DFT results

Within DFT (LDA), SnIn$_{2}$F$_{4}$ in I4/mmm (remark: without LO-TO splitting) is found to have a highest zone-center phonon of 340 cm-1.
Measurements on S (R-3) at ambient pressure find a highest zone-centre phonon of 471 cm⁻¹ (183 K, Raman). rhombohedral S (at p = 1.5 GPa) was studied in rev-vdW-DF2 (remark: without LO-TO splitting), where its highest zone-center phonon equals 434 cm-1.
Within PET-OMat-S (machine-learned potential), Ni$_{2}$Co$_{4}$Fe$_{2}$Mn in P3m1 (remark: without LO-TO splitting) is found to have a highest zone-center phonon of 277 cm-1.
B2 PuS was studied in DFT-r2SCAN (remark: doubtful; without LO-TO splitting), where its highest zone-center phonon equals 165 cm-1.
Zn$_{4}$CuRu$_{3}$ in Cmcm was studied in PET-OMat-S (machine-learned potential) (remark: without LO-TO splitting), where its highest zone-center phonon equals 255 cm-1.
Within DFT-r2SCAN, hcp Ru in P63/mmc (-0.8% biaxial strain in the (0001) plane) (remark: without LO-TO splitting) is found to have a highest zone-center phonon of 257 cm-1.
Cd$_{2}$PCl in R3m was studied in DFT-r2SCAN (remark: without LO-TO splitting), where its highest zone-center phonon equals 306 cm-1.
Within PET-OMat-S (machine-learned potential), Ni$_{3}$RuSiGe in P-6m2 (remark: without LO-TO splitting) is found to have a highest zone-center phonon of 319 cm-1.
Within DFT-PBEsol, Al$_{4}$Co$_{3}$Ir in P4/mmm (remark: without LO-TO splitting) is found to have a highest zone-center phonon of 429 cm-1.
MnV2B4 in Immm was studied in DFT-PBEsol (remark: without LO-TO splitting), where its highest zone-center phonon equals 969 cm-1.
C$_{20}$H$_{20}$F$_{6}$O$_{4}$PS$_{12}$ in P-1 (at p = 1.5 GPa) was studied in rVV10 (remark: without LO-TO splitting), where its highest zone-center phonon equals 3100 cm-1.
Within PET-OMat-S (machine-learned potential), Ni$_{2}$PtCo$_{6}$ in P-3m1 (remark: without LO-TO splitting) is found to have a highest zone-center phonon of 280 cm-1.
C$_{4}$H$_{12}$Br$_{6}$O$_{4}$Ta$_{2}$ in P-1 (at p = 1.5 GPa) was studied in HSE06+D3(BJ) (remark: without LO-TO splitting), where its highest zone-center phonon equals 3207 cm-1.
Sn$_{4}$Cu$_{2}$VZr in P4mm was studied in PET-OMat-S (machine-learned potential) (remark: without LO-TO splitting), where its highest zone-center phonon equals 194 cm-1.
Al$_{2}$Zn$_{2}$N$_{2}$SO in Pm was studied in SevenNet-l3i5 (machine-learned potential) (remark: without LO-TO splitting), where its highest zone-center phonon equals 726 cm-1.
Ni$_{15}$Pt in P-6m2 was studied in EAM (force field) (remark: without LO-TO splitting), where its highest zone-center phonon equals 312 cm-1.
Within rVV10, SnHfS$_{2}$Se$_{2}$ in Cm (remark: without LO-TO splitting) is found to have a highest zone-center phonon of 302 cm-1.
Within DFT-PBEsol, PtNb in P2/m (remark: without LO-TO splitting) is found to have a highest zone-center phonon of 239 cm-1.
Within MACE-MPA-0 (machine-learned potential), Ta2PdPtGe2 in Pmc21 (remark: without LO-TO splitting) is found to have a highest zone-center phonon of 256 cm-1.
C$_{2}$H$_{7}$N$_{3}$S$_{2}$ in P-1 was studied in rVV10 (remark: without LO-TO splitting), where its highest zone-center phonon equals 3161 cm-1.
Within PET-OMat-S (machine-learned potential), Hg$_{5}$Se$_{4}$Te in Immm (remark: without LO-TO splitting) is found to have a highest zone-center phonon of 131 cm-1.
Cu$_{4}$Zn$_{2}$Pt in R3m was studied in PET-OMat-S (machine-learned potential) (remark: without LO-TO splitting), where its highest zone-center phonon equals 243 cm-1.
Cu$_{3}$Pd$_{2}$Ni$_{2}$Co in P4mm was studied in PET-OMat-S (machine-learned potential) (remark: without LO-TO splitting), where its highest zone-center phonon equals 256 cm-1.
NbPt6Sn in P4/mmm was studied in DFT-HSE06 (remark: without LO-TO splitting), where its highest zone-center phonon equals 210 cm-1.